Computed values

BCePt₃ (Pm-3m, cubic) | DFT (PBEsol) | spin polarisation near the Fermi level: 41.82 % | largest spin moment on one atom: 0.517 μB
AlPdPt₂Ti₃Zn₂ (Amm2, orthorhombic), manganese substituting for titanium (site 1 of 2), x_Mn = 16.7% | hybrid DFT (HSE06) | spin polarisation near the Fermi level: 16.76 % | net spin moment of the cell: 1.501 μB | largest spin moment on one atom: 4.370 μB
Al₈Fe₃NiZr₆ (P-1, triclinic), well-separated dopants | DFT (PBEsol) (remark: not the ground state; doubtful: the cells may be in different spin or electronic states, so their differences needn't come from the stated change) | spin polarisation near the Fermi level: -2.20 %
UPtGa5 (P4/mmm) | DFT (LDA) (remark: not the ground state; doubtful) | spin polarisation near the Fermi level: 29.21 % | largest spin moment on one atom: 0.710 μB; vs expt.: ordered moment 0.25 μB (for U)
CrRh₂Sn (I4/mmm, tetragonal), neutral rhodium antisite on the tin site, supercell size: 32 atoms | r2SCAN+rVV10 | spin polarisation near the Fermi level: -8.82 % | net spin moment of the cell: 2.106 μB | largest spin moment on one atom: 3.277 μB
Ge₂NiPr (Cmcm, orthorhombic) | DFT (PBEsol) | spin polarisation near the Fermi level: 83.75 % | largest spin moment on one atom: 1.873 μB
GaGeNi₂O₆ (R3, rhombohedral), indium substituting for gallium, substitution level 1/4 | hybrid DFT (HSE06) | spin polarisation near the Fermi level: 100 % | net spin moment of the cell: 12 μB
MnO₄V₂ (I4₁/amd, tetragonal), lead substituting for vanadium, substitution level 1/8 | r2SCAN+rVV10 (remark: not the ground state) | spin polarisation near the Fermi level: 99.90 % | net spin moment of the cell: 33 μB | largest spin moment on one atom: 4.174 μB